Compound & Space group & Case & Functional & Remark & Result & measured \\
\hline
NbGeSb & P4/nmm & (100) surface, 3.7 Å film & DFT-PBE & - & electronic DOS in a window of about ±0.2 eV centered on the Fermi energy 1.007 states/eV per atom & - \\
ordered KBr0.5I0.5 & P4/mmm, tetragonal & (110)-oriented surface, 5.9 Å film & WC & - & E_surf 0.16 J/m² & - \\
CrPtTe2 & P-3m1 & (10-10) surface, 10.9 Å film & HSEsol & doubtful: the cells may differ in a second way, such as a distortion that only some of them made, so their differences needn't come from the stated change & largest atomic spin magnetic moment 3.961 μB & - \\
ZrSSe & P-3m1, trigonal & - & PBE+D3(BJ) & - & average volume per atom 22.4 A^3/atom & - \\
PtNiSi2 & Pmn21, orthorhombic & (100)-oriented surface, 5.2 Å film & DFT-PBE & doubtful: it includes the strain energy of another functional's geometry & E_surf 1.64 J/m² & - \\
ordered Sc0.75In0.25N & Cmmm, orthorhombic & oxygen atom occupying a nitrogen lattice site (O(N)) (next to 2 In and 4 Sc), 1 in 16 & DFT (LDA) & - & calculated largest energy gap near the Fermi level 0.765 eV; calculated E_gap (HOMO-LUMO) 0.000 eV & - \\
In2AlSb3 & P3m1, trigonal & (11-20)-oriented surface, 4.5 Å film & HSE06@PBE & - & conduction band minimum below the vacuum level 3.55 eV & - \\
hawleyite (CdS) & - & - & DFT-PBE & doubtful: it includes the strain energy of another functional's geometry & formation energy per atom -0.62 eV/atom & formation enthalpy = -148 kJ/mol (give or take 0.022, at 298 K, by oxide melt solution calorimetry) \\
Zn2STe & P3m1 & neutral Zn vacancy (next to 3 S and 1 Te), 36-atom cell, from the pure elements & DFT-r2SCAN & doubtful: it includes the strain energy of another functional's geometry & formation enthalpy 2.08 eV & - \\
In2GaSb3 & P3m1, trigonal & neutral indium vacancy (V(In)) (site 1 of 2), 24-atom cell, from the pure elements & vdW-DF-C09 & doubtful: it includes the strain energy of another functional's geometry & formation enthalpy 1.97 eV & - \\
C54 TiSi2 & Fddd & - & BLYP & doubtful: it includes the strain energy of another functional's geometry & formation energy per atom -0.21 eV/atom & formation enthalpy = -170 kJ/mol (give or take 0.029, by high-temperature calorimetry) \\
chalcopyrite AgGaTe2 & - & - & DFT-r2SCAN & - & average volume per atom 30.5 A^3/atom & volume = 29.51 Å³/atom (diffraction) \\
Hf3CoPd2Ge3 & Amm2, orthorhombic & (010)-oriented surface, 11.8 Å film & DFT-PBE & - & work function φ 3.67 eV & - \\
GaS & R3m & - & PBE+D3(BJ) & - & formation energy per atom -0.72 eV/atom & GaS (P63/mmc): formation enthalpy = -209.2 kJ/mol, or -1.0841 eV/atom (298 K) \\
K2PdC2 & P-3m1, trigonal & neutral palladium vacancy (V(Pd)), 30-atom cell, from the pure elements & PW91 & doubtful: it includes the strain energy of another functional's geometry & formation enthalpy 1.36 eV & - \\
Ag3W & Fm-3m, cubic & - & DFT-PBE & doubtful & electronic DOS in a window of about ±0.4 eV centered on the Fermi energy 0.823 states/eV per atom & - \\